TiRuTe (space group F4̄3m), ε_biax = +4.5% in the (111) plane by GW (G₀W₀@PBE) => calculated minimum direct band gap 0.722 eV
CdZnSeTe (space group R3m) by HSE06+D3(BJ) => calculated minimum direct band gap 0.756 eV
CuAlF₄ (space group R3̄m) by PBE (remark: doubtful: the gap is so narrow that the bands may be crossed or inverted) => calculated minimum direct band gap 0.093 eV
thortveitite-type indium digermanate (space group C2/m), [010] axis strained uniaxially by -2% by HSE06@PBE => calculated minimum direct band gap 3.810 eV [expt.: unstrained In2Ge2O7 (C2/m): band gap 4.43 eV]
Mn2BiCl (space group P3m1), at 3 GPa by PBE (remark: doubtful: the gap is so narrow that the bands may be crossed or inverted) => calculated minimum direct band gap 0.071 eV
wurtzite aluminium arsenide, in the GaAs lattice by HSE06 => calculated minimum direct band gap 2.590 eV [expt.: unstrained AlAs (F-43m): smallest direct gap 3.13 eV]
Mg4HfTiO8 (space group P2221), +2.4% biaxial strain in the (001) plane, other dimensions held by HSE06 => calculated minimum direct band gap 5.301 eV
WMoS₂Se₂ (space group P6̄m2), +2% uniaxial deformation along [11̄00], cell otherwise fixed by PBE+D3(BJ) => calculated minimum direct band gap 1.021 eV [expt.: WMoS2Se2 (alloy, P63/mmc): optical gap 1.74 eV (nanostructure, UV-Vis absorbance)]
AuSbMo₂O₈ (space group P2) by HSE06@PBE => calculated minimum direct band gap 2.043 eV
SrCaHf₂O₆ (space group P4/mmm), under 3 GPa pressure by PBE => calculated minimum direct band gap 3.814 eV
ordered Mo₀.₅W₀.₅S₂ (space group P6̄m2), ε_biax = -0.8% in the (0001) plane by GLLB-SC => calculated minimum direct band gap 1.965 eV [expt.: unstrained Mo0.5W0.5S2 (alloy, 2H, P63/mmc): smallest direct gap 1.94 eV (80 K, reflectance spectroscopy)]
Mg2Zn2TeSe3 (space group Fmm2), -1.5% biaxial strain in the (001) plane by HSE06@PBE => calculated minimum direct band gap 2.393 eV
SnGeSiN₄ (space group P2₁/m), ε_biax = -3% in the (001) plane by HSE06@PBE => calculated minimum direct band gap 3.335 eV
W2Se3S, sheet, +0.5% biaxial strain in its plane by GFN1-xTB (tight binding) => calculated minimum direct band gap 2.000 eV
titania (space group Fd3̄m), [001] axis strained uniaxially by -1.6% by GW (G₀W₀@PBE) => calculated minimum direct band gap 5.353 eV [expt.: unstrained TiO2 (anatase, I41/amd): smallest direct gap 3.5 eV]
ferroelectric orthorhombic hafnium dioxide by LAK => calculated minimum direct band gap 5.372 eV [expt.: HfO2 (phase not stated): smallest direct gap 5.9 eV]
Sr₃HfTiO₇ (space group I4mm), ε_biax = +2.4% in the (001) plane by PBE0 => calculated minimum direct band gap 4.349 eV
sodium metastannate (space group Cmcm) by PBEsol => calculated minimum direct band gap 2.057 eV [expt.: Na2SnO3 (C2/c): band gap 4.2 eV (powder, diffuse reflectance at room temperature)]
antifluorite Rb2Te (space group Fm-3m) by GW (G₀W₀@PBEsol) => calculated minimum direct band gap 3.585 eV
SnO2 (space group P6222) by B3LYP => calculated minimum direct band gap 3.987 eV [expt.: SnO2 (P42/mnm): band gap 3.6 eV (300 K, optical)]
HfPtS₄ (space group C2/m) by PBE+D3(BJ) => calculated minimum direct band gap 0.784 eV
InGa3Se3S (space group P3m1), +4.5% uniaxial strain along [1-100] by PBE0+D3(BJ)-ATM => calculated minimum direct band gap 1.618 eV
ordered Cd₀.₂₅Hg₀.₇₅Br₂ (space group P4̄2m) by PBE0@PBE => calculated minimum direct band gap 3.341 eV
ordered W₀.₂₅Mo₀.₇₅S₂ (space group Pmm2), ε_biax = +2% in the (010) plane by HSE06@PBE => calculated minimum direct band gap 1.945 eV